Simulation summary

SevenNet-l3i5 (machine-learned potential) run on Y5Ta2O12 (space group C2/m) finished: GH = 61.81 GPa, aggregate Young's modulus Y (VRH) = 163.0 GPa, highest Gamma-point phonon wavenumber of the calculated cell = 789.6 cm⁻¹, νH = 0.319, aggregate compressional wave velocity VP = 6.056 km s⁻¹, polycrystalline shear wave velocity = 3.124 km s⁻¹
DFT (r2SCAN) run on Li2YLuS4 (space group I-4m2) finished: low-frequency dielectric constant = 21.4
DFT (LDA) run on BiSb3Se6 (space group Pm) (remark: doubtful: it includes the strain energy of another functional's geometry) finished: E_f = -0.26 eV per atom
hybrid DFT (HSE06) run on ScIr2Ga (space group Fm-3m) (remark: without LO-TO splitting) finished: ω_max(Γ) = 300 cm⁻¹
DFT (r2SCAN) run on InAl2N3 (space group I-4m2), +1% biaxial strain in the (001) plane, other dimensions held finished: mean nearest-neighbour distance = 1.959 Å, shortest center-to-vertex distance in the In coordination polyhedron = 2.148 Å, maximum distance from In to its first-shell neighbors = 2.148 Å
hybrid DFT (HSE06) run on ordered Cs0.5Rb0.5CuBr0.5Cl1.5 (space group Cm) finished: E_f = -1.34 eV per atom
DFT (PBEsol) run on ordered In0.5Al1.5NP (space group Cm) finished: calculated band-gap energy = 0.00 eV
PET-MAD-S 1.6+D3(BJ) (machine-learned potential) run on HfRuI6 (space group P-31m), (0001) biaxial strain, ε = -1.5% finished: mean atomic volume = 33.9 Å3/atom
SevenNet-0 (machine-learned potential) run on Ta2AgPd3 (space group Pm) finished: θD from the mean sound velocity = 222.9 K
DFT (PBEsol) run on Ba2PbSnSe3S (space group Pm), +2% strain along the [001] axis, no transverse cell relaxation finished: lowest optical-branch frequency at the BZ center (negative for an imaginary mode) = 35.45 cm⁻¹
PET-OMat-S (machine-learned potential) run on BaSrBeAs2 (space group Cmc21) finished: GH = 23.87 GPa, aggregate Young's modulus Y (VRH) = 58.99 GPa, νH = 0.236, aggregate compressional wave velocity VP = 3.986 km s⁻¹, polycrystalline shear wave velocity = 2.344 km s⁻¹, θD from the mean sound velocity = 250.8 K
mBJ run on ordered Cd0.25Zn0.75S (space group Amm2) finished: calculated direct band gap = 3.438 eV; vs experiment: Cd0.25Zn0.75S (alloy, P63mc): band gap = 3.2 eV (film, optical absorption)
MACE-MPA-0 (machine-learned potential) run on Sr2ScRuO6 (space group Fm-3m) (remark: not the ground state; without LO-TO splitting) finished: ω_max(Γ) = 779 cm⁻¹
DFT (PBEsol) run on ordered Mg0.5Cd0.5S0.75Se0.25 (space group R3m) finished: E_f = -0.99 eV per atom
DFT (LDA) run on ordered BeS0.8Te0.2 (space group I-4m2) finished: hole eff. mass (directional harmonic avg.) = 0.448 m₀, GH = 61.86 GPa, aggregate Young's modulus Y (VRH) = 151.6 GPa, elastic stiffness constant C11 = 187.8 GPa, elastic stiffness constant C12 = 28.60 GPa
DFT (PBEsol) run on HfMo2CN2 (space group I4mm) (remark: without LO-TO splitting) finished: ω_max(Γ) = 725 cm⁻¹
DFT (PBEsol) run on LaSnC (space group P4/nmm) (remark: without LO-TO splitting) finished: ω_max(Γ) = 491 cm⁻¹
hybrid DFT (HSE06) run on CuPd2Sn (space group Fm-3m) finished: mean atomic volume = 15.5 Å3/atom
DFT (r2SCAN) run on CsKZrF6 (space group P312) finished: mean atomic volume = 23.2 Å3/atom
r2SCAN+rVV10 run on MoAg3 (space group Pmmm) finished: mean atomic volume = 16.5 Å3/atom
rVV10 run on AuS2I (space group C2221) finished: calculated band-gap energy = 0.60 eV
PET-MAD-S 1.6 (machine-learned potential) run on NH4At (space group Imm2) finished: mean atomic volume = 17.9 Å3/atom
DFT (LDA) run on TaMoSi3C5 (space group R3m) finished: electronic DOS in a window of about ±0.2 eV centered on the Fermi energy = 0.389 states/eV per atom
HISS run on Ga2AlAs2P (space group Cm) (remark: doubtful: it includes the strain energy of another functional's geometry) finished: mixing enthalpy with respect to Cmc21 Ga2AlP3 and Cmc21 Ga2AlAs3 = 6.818 meV/atom